| Compound | Symmetry | System | Method | Calculated band gap [eV] | measured |
|---|---|---|---|---|---|
| tetragonal Zr4TaWAu2 | P4/mmm | periodic 1/1 multilayer | DFT-HSE06 | 0.00 | - |
| orthorhombic SrCuO2 | - | - | DFT-HSE06 | 0.00 | band gap 1.42 eV (single crystal, 300 K, polarized absorption) |
| tetragonal GeS2 | I-42d | - | DFT-PBEsol | 2.38 | GeS2 (amorphous): optical gap 3.07 eV (298 K, Tauc gap) |
| Ti2TaNbC3 | Cm | 1 + 1 superlattice | MVS | 0.00 | - |
| Hf2Nb2C2SeS | P3m1 | 2 + 2 superlattice | WC | 0.00 | - |
| hexagonal LaCmBr6 | P-6 | - | DFT-PBEsol | 2.29 | - |
| tetragonal TaRhCoCd | I-4m2 | - | WC | 0.00 | - |
| trigonal Cs6TeSe5 | P31m | - | WC | 0.91 | - |
| orthorhombic ordered LiAuSe0.5S0.5 | Amm2 | periodic 1/1 multilayer | DFT-HSE06 | 1.80 | - |
| delafossite AgScO2 | - | - | DFT-PBEsol | 2.18 | optical gap 3.8 eV (powder, diffuse reflectance) |
| tetragonal Cd2OTe | I-42d | - | DFT-PBEsol | 0.00 | - |
| monoclinic Sr2CaMgCd2Sb2As2 | Cm | - | DFT-PBEsol | 0.30 | - |